Within PW91, rhombohedral Sc2BAlN4 [R3m, no. 160] (remark: doubtful: so small a gap may close between the k-points) is found to have a theoretical VBM–CBM gap of 0.1 eV. hexagonal VSe [P6_3/mmc, no. 194] (lattice parameters set to VP values) was studied in HSE06 hybrid DFT, where its theoretical VBM–CBM gap equals 0.0 eV. Measurements on Li2O (Fm-3m) find a band gap of 8.0 eV. Within RPBE, cubic Li2O [Fm-3m, no. 225] is found to have a theoretical VBM–CBM gap of 4.8 eV. trigonal HfTaC [P3m1, no. 156] (lattice parameters set to HfMoC values) was studied in r2SCAN meta-GGA, where its theoretical VBM–CBM gap equals 0.0 eV. In the lab, Li3Sb (β, Fm-3m) at ambient pressure shows a band gap of 1.25 eV. Within GW (G₀W₀@PBE), cubic Li3Sb [Fm-3m, no. 225] (4.5 GPa) is found to have a theoretical VBM–CBM gap of 1.5 eV. Within GLLB-SC, calcite (CaCO3) (20 GPa) is found to have a theoretical VBM–CBM gap of 8.7 eV. In experiments on unstrained SiC (β (cubic, 3C), F-43m), the band gap is 2.3 eV. Within GFN1-xTB (tight binding), β-SiC (+1% uniaxial strain parallel to [001]) is found to have a theoretical VBM–CBM gap of 1.9 eV. ZrTiC2 [P4/mmm] was studied in SCAN, where its theoretical VBM–CBM gap equals 0.0 eV. When GaP (F-43m) is measured, the band gap is 2.27 eV (zincblende, 300 K, indirect). zinc-blende GaP [F-43m] was studied in AM05, where its theoretical VBM–CBM gap equals 1.5 eV. cubic SrBr2 [Fm-3m, no. 225] (lattice parameters set to SrCl2 values) was studied in GW (G₀W₀@LDA), where its theoretical VBM–CBM gap equals 6.2 eV. Measurements on unstrained CdTe (F-43m) find a band gap of 1.56 eV (bulk). Within HSE06@PBE, cubic CdTe (+0.5% (001) biaxial strain) is found to have a theoretical VBM–CBM gap of 1.4 eV. Measurements on unstrained BN (cubic, F-43m) find a band gap of 6.5 eV (300 K). c-BN (+2.4% uniaxial strain parallel to [001]) was studied in non-SCC DFTB (tight binding), where its theoretical VBM–CBM gap equals 8.6 eV. When BaSnO3 (perovskite, Pm-3m) at ambient pressure is measured, the band gap is 3.1 eV. Within DFT (PBEsol), cubic BaSnO3 (5 GPa) is found to have a theoretical VBM–CBM gap of 1.2 eV. Experimentally, unstrained Ti (P63/mmc) has a band gap of 0 eV (a metal, no gap). Within DFT (PBEsol), alpha-Ti [P63/mmc] (-3.6% biaxial strain in the (0001) plane) is found to have a theoretical VBM–CBM gap of 0.0 eV. tetragonal HfV3N4 [P4/mmm, no. 123] was studied in DFT (PBE), where its theoretical VBM–CBM gap equals 0.0 eV. In experiments on ZnS (2H, P63mc) at ambient pressure, the band gap is 3.91 eV (2 K, gap at Gamma). Within HSE06@PBE, wurtzite ZnS [P6_3mc, no. 186] (5 GPa) is found to have a theoretical VBM–CBM gap of 3.8 eV. As measured, unstrained PtS (P42/mmc) has an optical gap of 0.8 eV (298 K). Within HSE06 hybrid DFT, cooperite (PtS) (-2% (001) biaxial strain) is found to have a theoretical VBM–CBM gap of 1.5 eV. layered LiCoO2 [R-3m] (at 3 GPa) was studied in GW (G₀W₀@PBEsol), where its theoretical VBM–CBM gap equals 1.9 eV. Within rev-vdW-DF2, Ti3W3Al2 [R32] is found to have a theoretical VBM–CBM gap of 0.0 eV. When SrO (Fm-3m) is measured, the band gap is 5.7 eV. NaCl-type SrO was studied in GW (G₀W₀@PBE), where its theoretical VBM–CBM gap equals 4.8 eV. As measured, unstrained ZrN (NaCl type, Fm-3m) has a band gap of 0 eV (a metal, no gap). Within r2SCAN meta-GGA, rock-salt ZrN [Fm-3m] (+0.5% uniaxial strain along [110]) is found to have a theoretical VBM–CBM gap of 0.0 eV. orthorhombic B3NP2 [Imm2, no. 44] was studied in SCAN, where its theoretical VBM–CBM gap equals 0.9 eV. In experiments on ScPdSb (F-43m) at ambient pressure, the band gap is 0.23 eV. Within HSE06 hybrid DFT, half-Heusler ScPdSb (1.5 GPa) is found to have a theoretical VBM–CBM gap of 0.5 eV. ScInN2 [R-3m] was studied in DFT (PBE), where its theoretical VBM–CBM gap equals 1.9 eV. tetragonal AlB2N3 [I-4m2, no. 119] (ε_biax = +1.6% in the (001) plane, all other strains zero) was studied in PBE0@PBE, where its theoretical VBM–CBM gap equals 5.2 eV. Within GLLB-SC, cubic K2Se [Fm-3m, no. 225] (lattice parameters set to K2S values) is found to have a theoretical VBM–CBM gap of 5.7 eV. As measured, CdAl2S4 (I-4) has a band gap of 4.2 eV (tetragonal, approximate). defect chalcopyrite CdAl2S4 [I-4] was studied in HSEsol, where its theoretical VBM–CBM gap equals 4.0 eV. Within rSCAN, ScGaN2 [R3m] (on the lattice of ScInN2) is found to have a theoretical VBM–CBM gap of 1.7 eV. Within DFT (PBEsol), cubic LiAlSi [F-43m, no. 216] (+1% (110) biaxial strain) is found to have a theoretical VBM–CBM gap of 0.0 eV. Within SCAN, tetragonal ordered Cd0.5Zn0.5S [P-4m2, no. 115] (-1.2% (001) biaxial strain) is found to have a theoretical VBM–CBM gap of 1.9 eV. BeCdSSe [P3m1] was studied in GW (G₀W₀@PBE), where its theoretical VBM–CBM gap equals 2.1 eV. Measurements on CuI (F-43m) find a band gap of 3.0 eV (approximate). γ-CuI was studied in GW (G₀W₀@PBE), where its theoretical VBM–CBM gap equals 1.8 eV.